MnGeO4 (P42/m) by DFT-HSE06 → calculated minimum direct energy gap 2.31 eV
HoNiPb$_5$ (Pm) by DFT-r2SCAN → crystallographic density D$_x$ 11.02 g/cm3, energy above the convex hull of competing phases 30 meV/atom, D(E$_F$) 0.51 per eV per atom
LaZnO$_2$ (P4/nmm) by DFT-r2SCAN → E$_{form}$ -2.6 eV/atom
NbNiC (Pmma) by DFT-r2SCAN → E$_{form}$ -0.4 eV/atom
CoAl$_2$Si (C2/m) by DFT-r2SCAN → crystallographic density D$_x$ 4.39 g/cm3, energy above the convex hull of competing phases 116 meV/atom, E$_{coh}$ per atom 4.38 eV/atom, D(E$_F$) 0.35 per eV per atom
HfTi3O5 (P-1) by r2SCAN+U → magnetic moment 0.0 Bohr magnetons per atom
Cu$_2$NOF$_5$ (Cc) by r2SCAN+rVV10 → crystallographic density D$_x$ 3.76 g/cm3, energy above the convex hull of competing phases 32 meV/atom, E$_{coh}$ per atom 3.63 eV/atom
Mg$_5$Fe$_3$H$_{20}$ (I-4) by DFT-r2SCAN → E$_{form}$ -0.2 eV/atom
MgBe$_2$H$_6$ (P2$_1$) by r2SCANh → relative mass loss Δm/m$_0$ for the first H$_2$ release step 8.33 %
CsAu (Fm-3m) by DFT-r2SCAN → cell volume per atom 48 Å3/atom; vs measured: CsAu (Pm-3m): volume 38.60 Å³/atom (293 K, diffraction)
AgInCr$_4$Se$_8$(111) slab (F-43m) by DFT-r2SCAN (remark: may be polar) → surface formation energy 0.7 J/m²
BaFe$_2$TiO$_6$ (C2/m) by r2SCAN+U → E$_{form}$ -2.5 eV/atom
FrNdHgPoTe2 (Cmcm) by r2SCAN+rVV10 (remark: 4f levels left out) → calculated E$_g$ 1.0 eV
Co$_2$MnO$_5$(OH) (Pmn2$_1$), (010)-oriented surface by DFT-r2SCAN → workfunction 6.4 eV
Mn$_{23}$B$_6$(111) slab (Fm-3m) by DFT-r2SCAN → surface formation energy 1.9 J/m²
CsPbAsSe$_3$ (P2$_1$3) by DFT-HSE06 → calculated E$_g$ 1.8 eV
Pt2InSb (Pmn21) by r2SCAN+rVV10 → bulk modulus B$_0$ 135 GPa
TcAs$_4$(1-11) slab (P-1) by DFT-r2SCAN → surface formation energy 0.9 J/m²
Fe$_4$Co$_3$NiSi$_{16}$ (P4/mmm) by DFT-r2SCAN → largest atom-resolved magnetic moment 0.66 μ_B, saturation magnetization 0.00 T, unsigned degree of spin polarisation at E$_F$ 0.00 %, magnetic energy difference ΔE = E$_{other}$ − E$_{FM}$ (lowest-energy other order) -6 meV per magnetic atom
Zn4PF5 (P2) by r2SCAN+rVV10 → E$_{form}$ -2.0 eV/atom
Fe14(BF4)3F39 (R3) by r2SCAN+U → magnetic moment 0.1 Bohr magnetons per atom
Ba$_3$Cr$_2$MnRu$_3$H$_{18}$ (Cc) by DFT-r2SCAN → E(lowest non-altermagnetic order) − E(lowest altermagnetic order) -13.2 meV per magnetic atom
defect chalcopyrite ZnAl$_2$Se$_4$ by DFT-r2SCAN → cell volume per atom 24 Å3/atom; vs measured: volume 23.58 Å³/atom (diffraction)
Ni$_2$ScNbO$_6$ (P-1) by r2SCAN+U → calculated E$_g$ 2.0 eV